First-principles data

Pt₂B (P6₃/mmc) | PET-MAD (a learned potential that was trained on r2SCAN), at its own relaxed structure and not DFT's | formation energy -0.20 eV per atom
NaI (Fm-3m) | SCAN | formation energy -1.45 eV per atom; vs measured: formation enthalpy -288 kJ/mol, or -1.49 eV/atom (298 K)
In₂Te₃ (Imm2) | r2SCAN0 | volume 36.8 Å³ per atom; vs measured: In2Te3 (F-43m): volume 35.18 Å³/atom (diffraction)
pyrite-type NiSe₂ (Pa-3) | HSEsol | volume 17.9 Å³ per atom; vs measured: volume 17.65 Å³/atom (diffraction)